Computed values

## chalcopyrite MgSiN2
DFT (PBEsol) results
volume: 10.6 Å³ per atom

## Sc2TiIr3 (P2/m)
DFT (PBEsol) results
computed band gap: 0.00 eV

## Al1 In2 P2 Sb1 (P3m1)
r2SCAN meta-GGA results
remark: without LO-TO splitting
highest zone-center phonon frequency: 424 cm⁻¹

## Ag2InSn3 (Fmm2)
PET-OMat-S (machine-learned potential) results
volume: 24.0 Å³ per atom

## Au1 Ni2 Zn1 (C2/m)
mBEEF results
density of states within about 0.4 eV of the Fermi level: 0.623 states/eV per atom
spin polarisation near the Fermi level: -60.30 %
largest spin moment on one atom: 0.467 μB

## Cd2HgZnS4 (R3m), +3% uniaxial strain along [1-100]
HSE06 hybrid DFT results
mean transverse strain: -0.998 %

## AuCu2VSe4 (P-42m)
r2SCAN meta-GGA results
remark: without LO-TO splitting
highest zone-center phonon frequency: 331 cm⁻¹

## Pd1 Rh1 Ti4 (P4/mmm)
MACE-MPA-0 (machine-learned potential) results
volume: 15.7 Å³ per atom

## Nb4Ge3Sn (Pm)
HSE06 hybrid DFT results
remark: without LO-TO splitting
highest zone-center phonon frequency: 292 cm⁻¹

## C1 V1 Zr2 (P-6m2), on the lattice of Zr2TiC
r2SCAN meta-GGA results
density of states within about 0.2 eV of the Fermi level: 1.027 states/eV per atom

## Ga1 Hf1 Sc1 Zn1 (F-43m)
DFT-LDA results
volume: 17.0 Å³ per atom

## Ta2 V3 (Fmmm), at 8 GPa
r2SCAN meta-GGA results
density of states within about 0.2 eV of the Fermi level: 1.246 states/eV per atom

## F6 N1 O2 Pt1 (Cmmm)
r2SCAN meta-GGA results
density of states within about 0.2 eV of the Fermi level: 0.518 states/eV per atom
spin polarisation near the Fermi level: -93.27 %
largest spin moment on one atom: 0.428 μB

## L12 TiCo3 (Pm-3m), +2.4% biaxial strain in the (110) plane, other dimensions held
r2SCAN meta-GGA results
remark: doubtful
lowest optical phonon at the zone centre (negative if imaginary): 157.8 cm⁻¹

## Cs3 O2 S2 V1 (Imm2)
rev-vdW-DF2 results
computed band gap: 2.21 eV

## Mo1 O6 Rb1 S1 (P312)
DFT (PBEsol) results
remark: doubtful
volume: 14.6 Å³ per atom

## Al1 B2 N3 (Cm), at 8 GPa
r²SCAN+rVV10 results
volume: 8.2 Å³ per atom

## Ca1 Cl2 (Fm-3m)
HSE06+BSE results
binding energy of the lowest direct exciton: 0.739 eV
refractive index at 589 nm with excitons: 1.942
experiment: Ca1 Cl2 (hydrophilite, Pnnm): refractive index = 1.605 (at 589 nm)

## Ag4 Ba1 Ge2 Si2 Sr1 (Amm2)
PET-OMAD-S (machine-learned potential) results
volume: 20.9 Å³ per atom

## Cu2 S2 Sn1 Te2 Zn1 (Fmm2), at 8 GPa
N12 results
remark: without LO-TO splitting
highest zone-center phonon frequency: 339 cm⁻¹

## Al1 C2 Mo4 Ti1 (P-6m2)
MACE-MPA-0 (machine-learned potential) results
formation energy: -0.17 eV per atom

## Cl1 Cs1 K2 O1 (P4/mbm)
DSH results
computed smallest direct gap: 3.972 eV

## Cd1 Mg1 S1 Se3 Zn2 (Cm)
MACE-MPA-0+D3(BJ) (machine-learned potential) results
shear modulus (Hill average): 19.63 GPa
Young's modulus (Hill average): 52.87 GPa
highest zone-centre vibration of the computed cell: 329.9 cm⁻¹
energy of mixing from MgCdZn2Se4 and MgCdZn2S4 in the I-42m structure: 5.024 meV/atom
Poisson's ratio (Hill average): 0.346
longitudinal speed of sound in a polycrystal: 4.253 km/s

## Cu2 Eu1 Sn2 (C2/m), on the lattice of CaCu2Sn2
DFT (PBEsol) results
lowest optical phonon at the zone centre (negative if imaginary): 82.20 cm⁻¹

## Hf1 Se1 Te1 (P3m1), +1.2% uniaxial strain along [11-20]
r²SCAN+D3(BJ) results
lowest optical phonon at the zone centre (negative if imaginary): 16.58 cm⁻¹

## Ca1 Sn4 (I4/mmm)
PBEsol+D3 results
density of states within about 0.2 eV of the Fermi level: 0.579 states/eV per atom

## Ge1 Mg1 Mn1 (P4/nmm)
DFT (PBEsol) results
volume: 15.8 Å³ per atom
experiment: volume = 17.21 Å³/atom (diffraction)

## Ni1 Ru2 Ti1 (P4/mmm)
HSE06 hybrid DFT results
remark: without LO-TO splitting
highest zone-center phonon frequency: 255 cm⁻¹

## Al3 Co1 Ti2 (P4/mmm)
r2SCAN meta-GGA results
density of states within about 0.4 eV of the Fermi level: 0.693 states/eV per atom

## Li2Nb2Se3S (P3m1), -3% uniaxial strain along [11-20]
DFT (PBEsol) results
remark: without LO-TO splitting
highest zone-center phonon frequency: 423 cm⁻¹

## Ca1 Ir2 Ti1 (P4/mmm)
HSE12 results
computed band gap: 0.00 eV

## Ba2 O6 Sn1 Ta1 (Fm-3m)
r²SCAN+D3(BJ)-ATM results
density of states within about 0.2 eV of the Fermi level: 0.195 states/eV per atom